Ba2Mg4CoPt in Amm2, superlattice with 1/1 periodicity | LDA (VWN) | total magnetic moment per atom 0.00 μB/atom
Sc4Os3Ru3Co2 in R-3m, superlattice with 1/1 periodicity | DFT-PBEsol | total magnetic moment per atom 0.08 μB/atom
Ru2Co2Cu2AlGa in P4mm, 1 + 1 superlattice | vdW-DF-cx | total magnetic moment per atom 0.34 μB/atom
CoSeS in Pmn21 | DFT-HSE06 | total magnetic moment per atom 0.33 μB/atom
Fe2Co4AlGa in P4/mmm, superlattice with 1/1 periodicity | DFT-r2SCAN | total magnetic moment per atom 1.26 μB/atom
GdYRu2Pd2 in Imm2, superlattice with 1/1 periodicity | DFT-PBEsol | total magnetic moment per atom 1.17 μB/atom
Fe3Pd4Ni in I4/mmm | rVV10 | total magnetic moment per atom 1.38 μB/atom
dysprosium vanadate in I41/amd | HSEsol | total magnetic moment per atom 0.83 μB/atom
MgZrCo4 in F-43m | DFT (LDA) | total magnetic moment per atom 0.12 μB/atom
Ti2ZnCdMg4 in P4/mmm, 1 + 1 superlattice | DFT-HSE06 (remark: not the ground state) | total magnetic moment per atom 0.51 μB/atom
Ta4V2FeRu in P4/mmm, 1 + 1 superlattice | TASK | total magnetic moment per atom 0.07 μB/atom
Fe3Pt in Pmmn | DFT-r2SCAN | total magnetic moment per atom 2.20 μB/atom [measured: Fe0.75Pt0.25 (Pm-3m): saturation moment per atom 2.15 μB]
MoRh2Al3 in P4/mmm | DFT (LDA) | total magnetic moment per atom 0.00 μB/atom
Cu3FeSe4 in P-43m | AM05 | total magnetic moment per atom 0.38 μB/atom
ordered Fe3Al0.5Ga0.5 in Pmmn, superlattice with 2/2 periodicity | TASK | total magnetic moment per atom 1.92 μB/atom
vanadium ditelluride in P-3m1 | DFT (LDA) | total magnetic moment per atom 0.31 μB/atom